orthorhombic MgInZn2 [Cmmm]
functional: BEEF-vdW
remark: doubtful: it relaxed to a cell whose proportions differ from the given one's by over 8%
atomic volume: 20.4 Å³/atom

monoclinic Sr2CaPbTe4 [P2/m]
functional: PET-OMAD-S (machine-learned potential)
atomic volume: 34.3 Å³/atom

tetragonal K2LiScI2Br4 [I4/m], +0.75% biaxial strain parallel to (110)
functional: PET-OMAD-S (machine-learned potential)
atomic volume: 31.1 Å³/atom

Sn5Se6 [C2/m]
functional: DFT (r2SCAN)
atomic volume: 27.7 Å³/atom

orthorhombic B2NAs [Pmn2_1]
functional: OFR2
atomic volume: 9.6 Å³/atom

monoclinic Ti4PAsBiSb [P2/m], +3% biaxial strain parallel to (001)
functional: DFT (r2SCAN)
atomic volume: 19.8 Å³/atom

PtS2 [R-3m], -1.2% biaxial strain in the (0001) plane
functional: rev-vdW-DF2
atomic volume: 18.9 Å³/atom
measured: unstrained PtS2 (P-3m1): volume 18.26 Å³/atom (diffraction)

rhombohedral rubidium hexafluorobromate [R-3m], +3% biaxial strain parallel to (10-10)
functional: PET-OMat-S (machine-learned potential)
atomic volume: 18.6 Å³/atom

rhombohedral germanium telluride
functional: DFT (LDA)
atomic volume: 26.0 Å³/atom
measured: GeTe (Fm-3m): volume 27.16 Å³/atom (diffraction)

monoclinic BaSr5SO3Te2 [Cm]
functional: GAM
atomic volume: 27.7 Å³/atom

rhombohedral NaLuPoTe [R3m], (1,1) superlattice
functional: r2SCAN+D3(BJ)-ATM+SOC
atomic volume: 31.1 Å³/atom

monoclinic In2Ga4Te3SSe2 [Cm]
functional: MACE-MPA-0+D3(BJ) (machine-learned potential)
atomic volume: 28.4 Å³/atom

monoclinic Li2PbGeSeS3 [Cm]
functional: PET-OMat-S (machine-learned potential)
atomic volume: 22.3 Å³/atom

orthorhombic ordered Hf0.5Zr0.5MnFeP2 [C222]
functional: MACE-MPA-0 (machine-learned potential)
atomic volume: 12.8 Å³/atom

orthorhombic rubidium hydrosulfide [Cmcm], +1% biaxial strain parallel to (001)
functional: r2SCAN+D3(BJ)
atomic volume: 25.4 Å³/atom

zinc-blende beryllium sulfide [F-43m], -2% biaxial strain parallel to (111)
functional: GAM
atomic volume: 14.4 Å³/atom

tetragonal ordered AlAs0.5Sb0.5 [P-4m2], +1.2% biaxial strain parallel to (001)
functional: DFT (PBEsol)
atomic volume: 26.3 Å³/atom

orthorhombic BaAuZn2Ga [Imm2]
functional: DFT (r2SCAN)
atomic volume: 22.4 Å³/atom

inverse Heusler Mn2FeGa [F-43m], -1% biaxial strain parallel to (001)
functional: PET-OMat-S (machine-learned potential)
atomic volume: 11.8 Å³/atom

rhombohedral CoSnF6 [R-3]
functional: DFT (r2SCAN)
atomic volume: 13.3 Å³/atom
measured: volume 13.65 Å³/atom (diffraction)

chalcopyrite ZnGeSb2, -1.5% biaxial strain parallel to (001)
functional: hybrid DFT (HSE06)
atomic volume: 28.2 Å³/atom

tetragonal ordered Cd0.25Zn0.75O [P-4m2]
functional: MACE-MPA-0 (machine-learned potential)
atomic volume: 13.4 Å³/atom

rhombohedral ordered Sn0.125Ge0.875 [R3]
functional: DFT (PBEsol)
atomic volume: 22.0 Å³/atom

TiSiO4 [I-4m2]
functional: DFT (r2SCAN)
atomic volume: 10.0 Å³/atom